MnP-type FeP (Pnma) (-3% biaxial strain in the (010) plane) was studied in DFT-PBEsol, where its computed band gap equals 0.00 eV.
HfZrN2 (P4/mmm) (+1.6% biaxial strain in the (001) plane) was studied in DFT-PBEsol, where its computed band gap equals 0.00 eV.
Within DFT-r2SCAN, a 2D sheet of GaTe (gallium telluride) is found to have a computed band gap of 1.81 eV.
Within HSE06@PBE, orthorhombic Hf<sub>2</sub>LaNaO<sub>6</sub> (Amm2) (at 4 GPa) is found to have a computed band gap of 5.60 eV.
triclinic SeTe (P1) (P1 order with 33% unlike pairs) was studied in r2SCAN+D3(BJ), where its computed band gap equals 0.16 eV. As measured, Se0.5Te0.5 (alloy, P3121) has an optical gap of 0.75 eV (approximate, nominal composition, optical absorption).
orthorhombic CsNO (Amm2) was studied in HSE03, where its computed band gap equals 0.00 eV.
Within DFT-PBE, orthorhombic AlAs<sub>3</sub>Ga<sub>2</sub> (Imm2) (+2% biaxial strain in the (001) plane) is found to have a computed band gap of 0.67 eV.
Within HSE06@PBE, BaAg2Se2 (I4/mmm) (+1% biaxial strain in the (001) plane) is found to have a computed band gap of 1.23 eV.
Within SCAN, monoclinic GeO<sub>6</sub>Ti<sub>2</sub> (C2) is found to have a computed band gap of 4.31 eV.
Within TPSS, rock-salt zirconium nitride (Fm-3m) (at 4 GPa) is found to have a computed band gap of 0.00 eV. Experiment gives ZrN (Fm-3m) at ambient pressure a band gap of 0 eV (a metal, no gap).
orthorhombic O<sub>6</sub>Pb<sub>2</sub>SnTi (Pmm2) was studied in DFT-r2SCAN, where its computed band gap equals 2.67 eV.
Within mBJ, monoclinic Cd<sub>8</sub>Se<sub>3</sub>Te<sub>5</sub> (Pm) (-2.4% uniaxial strain along [010]) is found to have a computed band gap of 1.32 eV.